First-principles data

crystal & symmetry & case & method & remark & result & expt. \\
\hline
AlCuNiTi & P4mm & -1.2% biaxial strain parallel to (001) & LDA & - & density of states within about 0.2 eV of the Fermi level 0.956 states/eV per atom; mean Fermi velocity 3.320 10⁵ m/s; largest spin moment on one atom 0.000 μB & - \\
LiNbO$_3$ (lithium niobate) & Pna2$_1$ & biaxially strained by +2.4% in the (001) plane, cell otherwise fixed & RPBE & doubtful: it includes the strain energy of another functional's geometry & energy relative to the unstrained cell -11.44 meV/atom & - \\
Zn2SSe & P-4m2 & - & Stillinger-Weber (force field) & - & volume 21.5 Å³ per atom & - \\
Mo$_3$Ti$_3$Hf$_2$N$_8$ & Pm & [001] axis strained uniaxially by +0.5% & GGA-PBE & - & longest distance from N to its first shell of neighbours 2.575 Å; mean transverse strain -0.103 % & - \\
ordered Cd$_{0.5}$Zn$_{0.5}$S & P3m1 & keeping the CdZnSe$_2$ lattice & Stillinger-Weber (force field) & - & elastic constant C44 32.22 GPa & - \\
NbTaZrSi$_6$ & P2 & - & PET-OMAD-S (machine-learned potential) & - & bulk modulus 153 GPa & - \\
In2Al5As7 & I-4m2 & -1.5% biaxial strain in the (110) plane & PET-MAD-S 1.6 (machine-learned potential) & - & volume 24.0 Å³ per atom & - \\
InCl3 & - & sheet & HSE & - & computed smallest direct gap 5.514 eV & - \\
monoclinic Cr$_3$Te$_4$ & - & -1% biaxial strain parallel to (010) & GGA-PBE & - & net magnetic moment 1.43 μB per atom & unstrained Cr3Te4 (monoclinic, C2/m): saturation moment per atom 0.986 μB \\
KBiO2 & R-3m & on the lattice of RbBiO2 & MACE-MPA-0 (machine-learned potential) & - & elastic constant C44 20.40 GPa; Poisson's ratio (Hill average) 0.251; longitudinal speed of sound in a polycrystal 3.897 km/s; transverse speed of sound in a polycrystal 2.248 km/s; elastic Debye temperature 277.0 K & - \\
Fe2C & Pnnm & no spin & WC & - & density of states within about 0.2 eV of the Fermi level 1.785 states/eV per atom & - \\
YGa3 & Pm-3m & - & r²SCAN & - & bulk modulus 75 GPa & - \\
carobbiite (potassium fluoride) & - & - & r²SCAN & - & volume 18.5 Å³ per atom & volume 19.11 Å³/atom (diffraction) \\
Pt$_3$PdSiGe$_3$ & Pm & -1% biaxial strain parallel to (001) & GGA-PBEsol & - & volume 15.7 Å³ per atom & - \\
zinc-blende GaN & F-43m & at 4.5 GPa & GW (G0W0 from LDA) & - & computed band gap 2.96 eV & GaN (zincblende, F-43m) at ambient pressure: band gap 3.3 eV (0 K, direct) \\
orthorhombic magnesium germanium nitride & - & +1% biaxial strain parallel to (100) & PBE+D3 & - & computed band gap 2.45 eV & MgGeN2 (Pna21): band gap 4.28 eV (film, optical transmittance) \\